[r2SCAN meta-GGA] MnFePdSi (110) [F-43m], 8.2 Å film (remark: doubtful: it includes the strain energy of another functional's geometry): surface energy = 1.73 J/m2
[HSE06@PBE] Ga2TeSe [P-6m2]: theoretical widest gap near the Fermi level = 0.682 eV, theoretical gap between filled and empty levels = 0.682 eV [experimental value: GaTe0.5Se0.5 (alloy, monoclinic, C2/m): band gap = 1.8 eV (nanostructure, photoluminescence)]
[DFT (PBEsol)] GeSi2C2Sn [P3m1]: lattice constant a = 3.486 Å, lattice constant c = 8.748 Å
[PET-OMat-S (machine-learned potential)] ordered PbSe0.75S0.25 [Pm-3m]: bulk modulus = 47 GPa
[DFT-LDA] BaPtSi3 (100) [I4mm], 4.4 Å film: theoretical band gap = 0.00 eV [experimental value: bulk BaPtSi3 (I4mm): band gap = 0 eV (a metal, no gap)]
[DFT (PBEsol)] HfZrN (100) [Cmmm], 15.0 Å film: work function = 3.56 eV
[PW91] rock-salt InN [Fm-3m], neutral H at an interstitial site (H_i), 32-atom cell: density of states within about 0.4 eV of the Fermi level = 0.053 states/eV per atom
[AM05] Cu3AgBr4 [P-43m]: electron effective mass = 0.18 m_e
[DFT (PBE)] MgCdSTe [P3m1], under +1% of biaxial strain in the (0001) plane (on the ordered crystal's own axes): lattice constant a = 4.427 Å, lattice constant c = 7.096 Å
[r2SCAN meta-GGA] Mo3Sb7 [Im-3m] (remark: doubtful): density of states within about 0.4 eV of the Fermi level = 0.703 states/eV per atom
[PW91] SiC [P3m1], B substituting for C (site 3 of 5), 20% B: theoretical gap between filled and empty levels = 0.000 eV
[DFT (PBEsol)] Sr4Ti3O10 [I4/mmm], O-site N (NO) (site 1 of 4), 5% N (remark: doubtful): theoretical widest gap near the Fermi level = 0.878 eV [experimental value: Sr4Ti3O10 (I4/mmm): band gap = 3.39 eV (film, 49.3 nm, in the basal plane, ellipsometry and reflectivity)]
[PET-MAD-S 1.6 (machine-learned potential)] Au3Cd (111) [Pm-3m], 4.9 Å film: surface energy = 0.74 J/m2
[DFT (PBEsol)] PtNiGe2 [Pmc21]: density of states within about 0.2 eV of the Fermi level = 0.284 states/eV per atom
[PET-MAD-S 1.6 (machine-learned potential)] In3GaSb2P2 [Cmm2]: formation energy = -0.25 eV/atom
[DFT-LDA] ω-Hf (0001), 13.1 Å film: density of states within about 0.2 eV of the Fermi level = 0.731 states/eV per atom
[DFT-LDA] CrGaS2Br2 [Pmm2], nanosheet, 2 layers: electron affinity = 5.61 eV
[DFT (PBEsol)] Sc2InAlO6 [R3], neutral vacant Sc site (VSc) (site 1 of 2), 40-atom cell, from the pure elements: formation energy = 13.26 eV
[DFT (PBEsol)] Ta3N5 [Cmcm]: lattice constant a = 3.883 Å, lattice constant b = 10.22 Å, lattice constant c = 10.25 Å, density = 10.01 g/cm³, mean distance to the nearest neighbour = 1.996 Å, shortest distance between two atoms = 1.950 Å [experimental value: a = 3.886, b = 10.212, c = 10.262 Å (diffraction, on the paper's own axes), density = 9.85 g/cm³]
[DFT-LDA] InGaAl2Sb2As2 [Pm]: volume = 26.4 Å³/atom
[r2SCAN meta-GGA] Sn3Se2Te [P-3m1], (11-20) surface, 6.5 Å film: mean distance to the nearest neighbour = 2.888 Å, distance between the film's outermost nuclei = 4.401 Å, shortest distance between two atoms = 2.794 Å
[MACE-MPA-0 (machine-learned potential)] Sr2HgBi2 [Ibam]: bulk modulus = 31 GPa
[DFT-LDA] ordered Hf0.5Ti0.5C (10-10) [R-3m], 3.6 Å film: ionization potential = 3.94 eV
[WC] CuZn [R-3m], (10-10) surface, 6.0 Å film (remark: doubtful): density of states within about 0.2 eV of the Fermi level = 0.331 states/eV per atom
[DFT (PBEsol)] AlFe (110) [Pm-3m], 10.1 Å film: work function = 4.65 eV
[HSE06@PBE] ordered In0.5Ga0.5P (11-20) [P3m1], 6.0 Å film: theoretical band gap = 1.72 eV [experimental value: bulk In0.5Ga0.5P (phase not stated): band gap = 1.86 eV (lattice-matched to GaAs; varies with ordering)]
[DFT (PBE)] Ti2N2O [Cmc21], neutral N interstitial, 30-atom cell, from the pure elements: formation energy = 2.46 eV
[HSE06 hybrid DFT] LaCrAsS [P4/nmm], neutral La vacancy, 32-atom cell: net spin moment of the cell = 0.969 μB, largest spin moment on one atom = 3.350 μB
[r2SCAN meta-GGA] CoPd5I2 [I4/mmm]: magnetic moment = 0.53 μB/atom
[DFT (PBEsol)] AlN, nanosheet: ionization potential = 5.41 eV
[DFT (PBE)] Lu4Al3GaO12 [R3]: electron effective mass = 0.40 m_e
[HSE06 hybrid DFT] diamond (C), (111) slab, 8.2 Å film, hydrogen-capped: ionization potential = 4.31 eV